Simulation summary

Crystal & Symmetry & Case & Functional & Remark & Result & observed \\
\hline
PdRuHfSi₂ & I4̄m2, tetragonal & - & DFT (r2SCAN) & - & electronic DOS in a window of about ±0.2 eV centered on the Fermi energy 0.366 states/eV per atom & - \\
Ta3TiC4 & P4/mmm & - & DFT-PBE & - & electronic DOS in a window of about ±0.2 eV centered on the Fermi energy 0.325 states/eV per atom & - \\
Ta & Im-3m & - & revPBE & - & electronic DOS in a window of about ±0.2 eV centered on the Fermi energy 1.300 states/eV per atom; mean carrier speed at the Fermi energy 6.110 10⁵ m/s; Drude plasma energy ħω_p averaged over directions 9.048 eV; direction-averaged resistivity scaling figure of merit (ρ0λ) 4.145 10⁻¹⁶ Ω m² & plasma energy = 7.2 eV (295 K, Drude fit) \\
Rh₂Lu & Fd3̄m, cubic & on the lattice of LuNi2 & DFT-PBEsol & - & electronic DOS in a window of about ±0.2 eV centered on the Fermi energy 0.443 states/eV per atom & - \\
Hg₂Pb & P6/mmm, hexagonal & on the lattice of NaHg2 & WC & - & electronic DOS in a window of about ±0.2 eV centered on the Fermi energy 0.356 states/eV per atom; mean carrier speed at the Fermi energy 10.55 10⁵ m/s & - \\
Sc3In & Pm-3m & - & vdW-DF-C09 & - & electronic DOS in a window of about ±0.2 eV centered on the Fermi energy 1.763 states/eV per atom; mean carrier speed at the Fermi energy 1.809 10⁵ m/s & - \\
CaF2-type Al₂Pt & - & +4.5% biaxial strain in the (110) plane, other dimensions held & DFT (r2SCAN) & - & electronic DOS in a window of about ±0.2 eV centered on the Fermi energy 0.397 states/eV per atom; mean carrier speed at the Fermi energy 9.982 10⁵ m/s; mean in-plane stress (negative in compression) 11.28 GPa & - \\
β-MoB₂ & - & +0.5% biaxial strain in the (0001) plane & DFT (r2SCAN) & - & electronic DOS in a window of about ±0.2 eV centered on the Fermi energy 0.298 states/eV per atom; Drude plasma energy ħω_p averaged over directions 6.215 eV; intraband plasma energy for polarisation parallel to the basal plane 5.509 eV; ωp ∥ c 7.429 eV; direction-averaged resistivity scaling figure of merit (ρ0λ) 9.056 10⁻¹⁶ Ω m²; in-plane ρλ product 10.74 10⁻¹⁶ Ω m² & - \\
NiAs-type CuSn & - & +1.2% biaxial strain in the (0001) plane & DFT (r2SCAN) & - & electronic DOS in a window of about ±0.2 eV centered on the Fermi energy 0.300 states/eV per atom; mean carrier speed at the Fermi energy 11.74 10⁵ m/s; Drude plasma energy ħω_p averaged over directions 8.249 eV; intraband plasma energy for polarisation parallel to the basal plane 8.561 eV; ωp ∥ c 7.587 eV; direction-averaged resistivity scaling figure of merit (ρ0λ) 9.184 10⁻¹⁶ Ω m² & - \\
VAlC₂ & R3̄m, rhombohedral & - & PW91 & - & electronic DOS in a window of about ±0.2 eV centered on the Fermi energy 0.250 states/eV per atom; mean carrier speed at the Fermi energy 5.243 10⁵ m/s & - \\
NiAs-type ScTe & - & - & r2SCAN+rVV10 & - & electronic DOS in a window of about ±0.2 eV centered on the Fermi energy 0.691 states/eV per atom; mean carrier speed at the Fermi energy 3.516 10⁵ m/s & - \\
AuGaPAs & P3m1 & on the lattice of InGaPAs & DFT-PBEsol & - & electronic DOS in a window of about ±0.2 eV centered on the Fermi energy 0.801 states/eV per atom; mean carrier speed at the Fermi energy 3.942 10⁵ m/s & - \\
CdSc & Pm3̄m, cubic & on the lattice of AgCd & DFT-PBEsol & - & electronic DOS in a window of about ±0.2 eV centered on the Fermi energy 1.125 states/eV per atom; mean carrier speed at the Fermi energy 3.074 10⁵ m/s; Drude plasma energy ħω_p averaged over directions 4.350 eV; direction-averaged resistivity scaling figure of merit (ρ0λ) 9.959 10⁻¹⁶ Ω m² & - \\
Mo₃Ta & Pm3̄m, cubic & - & AM05 & - & electronic DOS in a window of about ±0.2 eV centered on the Fermi energy 1.557 states/eV per atom; mean carrier speed at the Fermi energy 3.363 10⁵ m/s & - \\
face-centered cubic Ir & - & +3% biaxial strain in the (001) plane, other dimensions held & DFT (r2SCAN) & - & electronic DOS in a window of about ±0.2 eV centered on the Fermi energy 0.976 states/eV per atom; mean carrier speed at the Fermi energy 7.485 10⁵ m/s; Drude plasma energy ħω_p averaged over directions 10.18 eV; intraband plasma energy for polarisation parallel to the basal plane 10.25 eV; ωp ∥ c 10.04 eV; direction-averaged resistivity scaling figure of merit (ρ0λ) 3.885 10⁻¹⁶ Ω m² & Ir (Fm-3m): product of resistivity and mean free path = 3.8 10⁻¹⁶ Ω m² (film, 295 K, by Fuchs' model, Fuchs-Sondheimer fit of resistivity against thickness) \\
CsCl-type MgPd & - & - & SCAN & - & electronic DOS in a window of about ±0.2 eV centered on the Fermi energy 0.435 states/eV per atom; mean carrier speed at the Fermi energy 8.009 10⁵ m/s & - \\
ReC₂ & P6₃/mmc, hexagonal & - & DFT (r2SCAN) & - & electronic DOS in a window of about ±0.2 eV centered on the Fermi energy 0.386 states/eV per atom; Drude plasma energy ħω_p averaged over directions 7.567 eV; intraband plasma energy for polarisation parallel to the basal plane 7.311 eV; ωp ∥ c 8.054 eV; direction-averaged resistivity scaling figure of merit (ρ0λ) 6.702 10⁻¹⁶ Ω m²; in-plane ρλ product 7.172 10⁻¹⁶ Ω m² & - \\
Ir₃Zr & Pm3̄m, cubic & on the lattice of TaIr3 & optB88-vdW & - & electronic DOS in a window of about ±0.2 eV centered on the Fermi energy 0.671 states/eV per atom; mean carrier speed at the Fermi energy 5.337 10⁵ m/s & - \\
VB & Cmcm, orthorhombic & on the lattice of TaB & BLYP & - & electronic DOS in a window of about ±0.2 eV centered on the Fermi energy 0.483 states/eV per atom; mean carrier speed at the Fermi energy 2.722 10⁵ m/s & - \\
AlB2-type YB₂ & - & +1.5% biaxial strain in the (10-10) plane, other dimensions held & DFT (r2SCAN) & - & electronic DOS in a window of about ±0.2 eV centered on the Fermi energy 0.295 states/eV per atom; mean carrier speed at the Fermi energy 6.444 10⁵ m/s; E(ε) − E(0) 7.249 meV atom⁻¹; mean in-plane stress (negative in compression) 6.154 GPa & - \\
face-centered cubic Pd & - & - & DFT (r2SCAN) & - & electronic DOS in a window of about ±0.2 eV centered on the Fermi energy 2.044 states/eV per atom; mean carrier speed at the Fermi energy 2.924 10⁵ m/s; Drude plasma energy ħω_p averaged over directions 7.288 eV; direction-averaged resistivity scaling figure of merit (ρ0λ) 4.483 10⁻¹⁶ Ω m² & plasma energy = 6.5 eV (crystalline, Drude range up to 0.16 eV, damping 0.16 eV, optical) \\
PtCoO2 & R-3m & +3% biaxial strain in the (0001) plane & DFT (r2SCAN) & doubtful & electronic DOS in a window of about ±0.2 eV centered on the Fermi energy 0.096 states/eV per atom; ωp ∥ c 0.124 eV; bulk resistivity × MFP, c direction 33850 10⁻¹⁶ Ω m² & - \\
cubic Laves phase Ir₂Sr & - & - & DFT-PBEsol & - & electronic DOS in a window of about ±0.2 eV centered on the Fermi energy 1.018 states/eV per atom; Drude plasma energy ħω_p averaged over directions 3.370 eV; direction-averaged resistivity scaling figure of merit (ρ0λ) 13.22 10⁻¹⁶ Ω m² & - \\
GaCa & Cmcm, orthorhombic & - & DFT (r2SCAN) & - & electronic DOS in a window of about ±0.2 eV centered on the Fermi energy 0.525 states/eV per atom; mean carrier speed at the Fermi energy 5.209 10⁵ m/s; Drude plasma energy ħω_p averaged over directions 4.128 eV; direction-averaged resistivity scaling figure of merit (ρ0λ) 17.38 10⁻¹⁶ Ω m² & - \\